MACE-MPA-0 (machine-learned potential) run on Cu3Ir4Ge2 (P-3m1) finished: atomic volume = 13.5 A^3/atom
DFT-PBEsol run on BaAu3Ga (I4mm) finished: atomic volume = 22.7 A^3/atom
AM05 run on LaYAuZn (F-43m) finished: atomic volume = 23.6 A^3/atom
rev-vdW-DF2 run on Rb2CaCdF6 (Fm-3m) finished: atomic volume = 17.9 A^3/atom
PET-OMat-S (machine-learned potential) run on Co3IrSb4TeSe3 (R3) finished: atomic volume = 19.4 A^3/atom
DFT-PBEsol run on Ti8Fe2ZnCd (I4/mmm) finished: atomic volume = 15.2 A^3/atom
DFT (LDA) run on Ag2CuTaTe4 (P-42m), at 6 GPa finished: atomic volume = 24.0 A^3/atom
DFT (LDA) run on Cd4TeSe3 (P-43m) finished: atomic volume = 28.2 A^3/atom
PET-OMat-S+D3(BJ) (machine-learned potential) run on InGaSb2 (Cm) finished: atomic volume = 31.8 A^3/atom
DFT-PBEsol run on AlBN2 (Pmn2_1), (001)-plane biaxial strain: -0.5% finished: atomic volume = 7.9 A^3/atom
DFT-PBEsol run on Cd2Be3S3Se2 (R3m) finished: atomic volume = 19.1 A^3/atom
DFT-PBEsol run on YCuOSe (P4/nmm), at 2.5 GPa finished: atomic volume = 15.4 A^3/atom
DFT-HSE06 run on ZrTiNi2Ge4 (P4mm), at 10 GPa finished: atomic volume = 14.2 A^3/atom
DFT-PBEsol run on Ruddlesden-Popper Ba2ZrO4 finished: atomic volume = 16.6 A^3/atom [experimental value: volume 17.16 Å³/atom (diffraction)]
DFT-HSE06 run on In3GaP3As (Pm), at 2 GPa finished: atomic volume = 24.3 A^3/atom
MACE-MPA-0 (machine-learned potential) run on LaHfPd2 (P4/mmm) finished: atomic volume = 21.5 A^3/atom
HSEsol run on Ba2SnGe (Amm2), +1.5% biaxial strain in the (001) plane finished: atomic volume = 35.8 A^3/atom
r2SCAN+rVV10 run on NbNiSn (F-43m) finished: atomic volume = 17.6 A^3/atom
DFT-PBEsol run on ZnBiP (I2_12_12_1) finished: atomic volume = 22.8 A^3/atom
DFT-HSE06 run on CoCu5 (Cmmm) finished: atomic volume = 12.1 A^3/atom
DFT-r2SCAN run on MgScAg2 (Fm-3m) finished: atomic volume = 18.9 A^3/atom
PET-OMAD-S (machine-learned potential) run on Sn7Si (R3m) finished: atomic volume = 32.7 A^3/atom
r2SCAN+rVV10 run on TiPdNiAl (F-43m) finished: atomic volume = 13.7 A^3/atom
PET-OMAD-S (machine-learned potential) run on InGa5P6 (P31m) finished: atomic volume = 20.9 A^3/atom
DFT-PBEsol run on YScS2 (P4/mmm) finished: atomic volume = 18.9 A^3/atom
r2SCAN-L run on InAl3P2As2 (R3m), (0001)-plane biaxial strain: +2% finished: atomic volume = 23.6 A^3/atom
DFT-r2SCAN run on Ba2Sr2Ti2Se7S (P1) finished: atomic volume = 30.3 A^3/atom
SevenNet-l3i5 (machine-learned potential) run on MgSc3O (Pm-3m) finished: atomic volume = 18.0 A^3/atom
mBEEF run on half-Heusler HfRhAs (F-43m) finished: atomic volume = 17.9 A^3/atom
PET-OMat-S (machine-learned potential) run on Ba2CaWO6 (C2/m), +2% [001] uniaxial strain finished: atomic volume = 15.6 A^3/atom [experimental value: unstrained Ba2CaWO6 (I4/m): volume 14.81 Å³/atom (diffraction)]
PET-OMat-S+D3(BJ) (machine-learned potential) run on In3AsSb2 (Pmm2) finished: atomic volume = 32.8 A^3/atom
DFT-PBEsol run on KNaLiSb (R3m) finished: atomic volume = 32.1 A^3/atom